Benchmark for B2 TmMg (Pm-3m)

Lattice constant a: lab: 3.707 Å (diffraction); 3.744 Å (diffraction); 3.749 Å (diffraction) | calculated: DFT (LDA) 3.73 Å
Volume: lab: 26.24 Å³/atom (diffraction); 25.47 Å³/atom (diffraction); 26.35 Å³/atom (diffraction) | calculated: PET-OMat-S (machine-learned potential) 26.3 Å³/atom; DFT-PBE 26.41 Å³/atom; DFT (LDA) 25.94 Å³/atom; DFT (r2SCAN) 26.27 Å³/atom